Computed values

DFT-r2SCAN predicts that Ga₃Zr (space group I4/mmm) (fixed TiGa₃ cell) has a calculated band gap of 0.0 eV.
DFT-PBEsol gives KClF₂ (space group R3̄m) a mean electron mass of 1.75 m_e.
PET-OMat-S+D3(BJ) (machine-learned potential) gives BeTe₂ (space group Pa3̄) a longitudinal speed of sound in a polycrystal of 3.980 km/s, a transverse speed of sound in a polycrystal of 2.274 km/s and an elastic Debye temperature of 268.1 K.
DFT (LDA) predicts that InMo₃Se₃ (space group P6₃/m) (fixed Mo₃InTe₃ cell) (remark: without LO-TO splitting) has a top optical phonon of 300 cm-1.
optB88-vdW gives Ga₃InB₂N₆ (space group P3m1) a calculated band gap of 1.0 eV.
PET-OMat-S+D3(BJ) (machine-learned potential) predicts that SnHfS₄ (space group P3̄m1) has a bulk modulus of 41 GPa.
PET-OMat-S (machine-learned potential) gives a sheet of HfTaSe4 (+2% biaxial strain in its plane) an energy relative to the unstrained cell of 7.536 meV/atom and a mean in-plane stress, positive in tension of 1.522 N/m.
rev-vdW-DF2 gives cubic PbHfO3 (space group Pm-3m) a volume of 14 Å³/atom. In the lab, PbHfO3 (Pbam) shows a volume of 14.12 Å³/atom (diffraction).